Simulation summary

cubic germanium telluride [Fm-3m] by HSE06 -> computed least direct gap 0.44 eV
Ga4SnS7 [Pc] by HSE06+D3 -> computed least direct gap 3.64 eV [measured: band gap 3.1 eV (monoclinic)]
AgBiP2Se6 [R-3], geometry: r2SCAN-rVV10 by CAM-B3LYP -> computed least direct gap 4.43 eV [measured: smallest direct gap 1.67 eV (at 20 K, by thermoreflectance, on a thin flake)]
orthorhombic sodium tetrafluoroborate by RPBE -> computed least direct gap 7.78 eV